First-principles data

We ran HSE06 on orthorhombic TiZrGe in Ima2 and found that its theoretical band gap is 0.00 eV.

When tetragonal Hg2SnGeSb4 in I-4 is calculated with SevenNet-0 (machine-learned potential), the volume is 34.9 Å³/atom.

When Rb2NiBr5 in I4mm (on the lattice of Cs2NiBr5) is calculated with PBEsol (remark: without LO-TO splitting), the highest zone-center phonon frequency is 281 cm-1.

When tetragonal BeCdO2 in I-42d (1.5 GPa) is calculated with r2SCAN (remark: without LO-TO splitting), the highest zone-center phonon frequency is 694 cm-1.

When K2Mg3SnP4 in C222 is calculated with PBEsol, the static dielectric constant is 15.9.

We ran r2SCAN on tetragonal CuZn2GaS4 in I-4 and found that its volume is 19.1 Å³/atom. In experiments on CuZn2GaS4 (I-42m), the volume is 19.03 Å³/atom (299 K, diffraction).

When NaCaSeCl in R3m is calculated with PBEsol, the elastic constant C33 is 38.27 GPa, the elastic constant C44 is 13.33 GPa, the Poisson's ratio (Hill average) is 0.266, the longitudinal speed of sound in a polycrystal is 4.086 km/s, the transverse speed of sound in a polycrystal is 2.306 km/s and the elastic Debye temperature is 261.6 K.

We ran PET-OMat-S (machine-learned potential) on hexagonal BaLa in P-6m2 (remark: without LO-TO splitting) and found that its highest zone-center phonon frequency is 82 cm-1.